HSE06+D3(BJ) run on InGaSSe (P3m1), under biaxial strain of +1.5% in the (0001) plane finished: calculated lowest direct band-gap energy E_dir = 1.127 eV
DD-r2SCANH run on Li5AlO4 (P2/m) finished: calculated lowest direct band-gap energy E_dir = 8.923 eV
r2SCAN+D4 run on Ga2BiPO8 (Cmmm) finished: calculated lowest direct band-gap energy E_dir = 0.243 eV
mBJ run on Al4As3Sb (R3m) finished: calculated lowest direct band-gap energy E_dir = 1.423 eV
HSE06 run on CuAl3As2S2 (P-4m2) finished: calculated lowest direct band-gap energy E_dir = 2.330 eV
r2SCAN+D3(BJ)+SOC run on Sb3AlSe2S2Te2 (Cm) finished: calculated lowest direct band-gap energy E_dir = 1.062 eV
GGA-PBEsol run on 2H-BaNiO3 (P63/mmc), -2% uniaxial deformation along [0001] finished: calculated lowest direct band-gap energy E_dir = 1.139 eV
HISS run on Rb2MgGeTe4 (I-42m) finished: calculated lowest direct band-gap energy E_dir = 2.066 eV, direction-averaged hole mass mh (harmonic mean) = 0.693 m₀
evGW0@PBEsol run on ZnO (P63/m) finished: calculated lowest direct band-gap energy E_dir = 2.966 eV; vs experiment: ZnO (wurtzite, P63mc): band gap = 3.38 eV
r2SCAN+D3(BJ) run on COS (R3m) finished: calculated lowest direct band-gap energy E_dir = 5.255 eV
GLLB-SC run on KYTe2 (R3m) finished: calculated lowest direct band-gap energy E_dir = 3.583 eV
HSE06 run on Cu2MgGeTe4 (I-4) finished: calculated lowest direct band-gap energy E_dir = 0.967 eV, direction-averaged hole mass mh (harmonic mean) = 0.223 m₀